DFT results

| formula | space group | system | method | cell volume per atom [Å³/atom] | expt. |
|---|---|---|---|---|---|
| MgZn5O6 | Cm | -1% uniaxial strain along [100] | MACE-MPA-0 (machine-learned potential) | 12.3 | - |
| ordered PtS0.25SeTe0.75 | Cm, #8 | biaxial ε∥ = +1.2%, (001) plane | PBE+D3(BJ) | 21.7 | - |
| Pt2In3Al | Cmmm | -1.5% biaxial strain in the (001) plane | GGA-PBEsol | 20.2 | - |
| Zn2InAlO5 | P63/mmc, #194 | biaxial ε∥ = +2%, (0001) plane | WC | 11.7 | - |
| cubic calcium zirconium oxide | Pm-3m, #221 | - | LDA | 13.3 | volume 12.99 Å³/atom (diffraction) |
| VTa2NbC4 | Pmm2, #25 | ε_[100] = -1.5%, uniaxial | r²SCAN | 10.6 | - |
| β-Sn | I41/amd | - | PET-OMat-S (machine-learned potential) | 28.5 | volume 27.05 Å³/atom (diffraction) |
| calcia | - | - | r²SCAN | 13.9 | volume 13.92 Å³/atom (300 K, diffraction) |
| KLaTi2O6 | Amm2, #38 | biaxial ε∥ = -1%, (001) plane | PBEsol+U | 11.8 | - |
| Mg2PbPBr3 | P4/mmm, #123 | - | PET-OMat-S (machine-learned potential) | 27.3 | - |
| PtNi3GeSi3 | Pm, #6 | at 6 GPa | PET-OMat-S (machine-learned potential) | 12.9 | - |
| Si6Ge5Sn | P3m1, #156 | ε_[0001] = +2%, uniaxial | GGA-PBEsol | 22.5 | - |
| CaVAsO6 | Cm, #8 | - | r²SCAN | 14.3 | - |
| VNbO4 | Cmmm, #65 | - | WC | 10.8 | - |
| defect chalcopyrite zinc gallium selenide | - | biaxial ε∥ = +2%, (001) plane | GGA-PBE | 25.6 | - |
| δ-vanadia | C2/c, #15 | - | SevenNet-0 (machine-learned potential) | 10.7 | V2O5 (Pmmn): volume 12.65 Å³/atom (diffraction) |